Calculated properties

When orthorhombic ZrMo₃Fe₃Ge₆ (space group Cmm2, #35) is calculated with rSCAN (remark: not the ground state), the calculated band-gap energy is 0.00 eV.

We ran PBE0 on ScAlN2 (space group P3m1) and found that its calculated band-gap energy is 5.25 eV.

We ran GGA-PBEsol on trigonal Ba₃SrTa₂O₉ (space group P3̄m1, #164) (+0.8% biaxial strain in the (11-20) plane) and found that its calculated band-gap energy is 3.48 eV.

As measured, unstrained LiO (P63/mmc) has an optical gap of 3.0 eV (powder, 295 K, UV/Vis diffuse reflectance). When Föppl-structure dilithium peroxide (+1.5% biaxial strain in the (0001) plane, other dimensions held) is calculated with r²SCAN, the calculated band-gap energy is 2.86 eV.

When orthorhombic LaCoO₂S (space group Pmm2, #25) is calculated with rev-vdW-DF2, the calculated band-gap energy is 0.00 eV.

We ran GGA-PBEsol on rhombohedral CdZn₃S₂Se₂ (space group R3m, #160) (+1.2% biaxial strain in the (11-20) plane) and found that its calculated band-gap energy is 1.07 eV.

When monoclinic GeSi₂N₄ (space group Pm, #6) (-0.8% biaxial strain in the (001) plane) is calculated with GGA-PBE, the calculated band-gap energy is 3.61 eV.

When a 2D sheet of WNbS₃Se (+1.5% uniaxial strain in its plane, at right angles to a shortest lattice vector) is calculated with GFN1-xTB (tight binding), the calculated band-gap energy is 0.00 eV.

Measurements on unstrained BaSnS2 (monoclinic, P21/c) find a band gap of 2.4 eV. We ran HSE06@PBE on monoclinic BaSnS₂ (space group P2₁/c, #14) (+2% uniaxial strain along [010], other dimensions held) and found that its calculated band-gap energy is 2.20 eV.

When tetragonal HfZr₃O₈ (space group P4̄2m, #111) is calculated with GW (G0W0@PBE), the calculated band-gap energy is 5.70 eV.

We ran HSE06+D3(BJ) on monoclinic Zn₃HgSe₄ (space group Pm, #6) and found that its calculated band-gap energy is 1.58 eV.

When orthorhombic Ta₃NbO₁₀ (space group Amm2, #38) (at 3 GPa) is calculated with rev-vdW-DF2, the calculated band-gap energy is 2.96 eV.

In experiments on unstrained HgSe (F-43m), the band gap is 0.0 eV (zero-gap material). We ran GW (G0W0@PBE) on cinnabar-type mercury(II) selenide (space group P3₂21, #154) (+2.25% biaxial strain in the (0001) plane) and found that its calculated band-gap energy is 1.25 eV.

We ran GGA-PBEsol on rhombohedral MnVO₃ (space group R3̄, #148) (at 1.5 GPa) and found that its calculated band-gap energy is 0.00 eV.

In experiments on WTe2 (1T' monolayer, Pmn21), the band gap is 0.06 eV (monolayer, film, ARPES). When 2H-tungsten(IV) telluride (space group P6₃/mmc, #194) is calculated with PBE0, the calculated band-gap energy is 1.88 eV.

We ran GGA-PBE on monoclinic Rb₂GeS₃ (space group C2/m, #12) (+1% biaxial strain in the (100) plane, other dimensions held) and found that its calculated band-gap energy is 2.22 eV.